Simulation summary

When orthorhombic Al3PAsSb [#21] (under uniaxial strain of -3% in the [010] direction, other dimensions fixed) is calculated with evGW0@r²SCAN, the theoretical band gap is 1.55 eV.
When rhombohedral CsSbBr6 [#148] (with the lattice vectors of CsSbCl6) is calculated with HISS, the theoretical band gap is 2.67 eV.
When Li2NaInCl6 [R3] (-0.8% biaxial strain in the (10-10) plane) is calculated with HSE06, the theoretical band gap is 5.15 eV.
When rhombohedral Sr2BN2Cl [#166] (with the lattice vectors of Sr2BN2Br) is calculated with M05, the theoretical band gap is 4.73 eV.
We ran M05-2X on trigonal ordered Mg0.125Zn0.875S0.125Se0.875 [#156] and found that its theoretical band gap is 5.07 eV.
We ran PBEsol0 on rhombohedral ordered GeSe0.5Te0.5 [#160] (under biaxial strain of +2% in the (0001) plane) and found that its theoretical band gap is 1.23 eV.
When rhombohedral ordered AlP0.5Sb0.5 [#160] (external pressure of 2 GPa) is calculated with HSE06, the theoretical band gap is 0.86 eV.
We ran HSE06 on orthorhombic ordered Mg0.2Cd0.2Zn0.6O [#44] and found that its theoretical band gap is 2.23 eV.
We ran HSE12s on tetragonal Ni2ScSi2 [#139] (with the lattice vectors of EuNi2Si2) and found that its theoretical band gap is 0.00 eV.
We ran r2SCAN on trigonal MoTiN2 [#149] and found that its theoretical band gap is 0.00 eV.
We ran PBEsol on monoclinic AlCdAgTe3 [#8] and found that its theoretical band gap is 0.46 eV.
When tetragonal ordered AlP0.5As0.25Sb0.25 [#121] is calculated with HSE06, the theoretical band gap is 1.57 eV.
We ran HSE06 on rhombohedral HfHgF6 [#148] and found that its theoretical band gap is 5.81 eV.
When tetragonal Sn2Rh2Sr [#139] is calculated with r²SCAN+SOC, the theoretical band gap is 0.00 eV.
When tetragonal ordered Sc0.2Al0.8N [#119] is calculated with SCAN, the theoretical band gap is 3.07 eV. Experimentally, Sc0.2Al0.8N (wurtzite, P63mc) has a band gap of 5.4 eV (film, optical absorption).
We ran PBEsol on monoclinic ordered In0.75Ga0.25As0.75Sb0.25 [#6] (with the lattice vectors of In3GaP3Sb) and found that its theoretical band gap is 0.00 eV.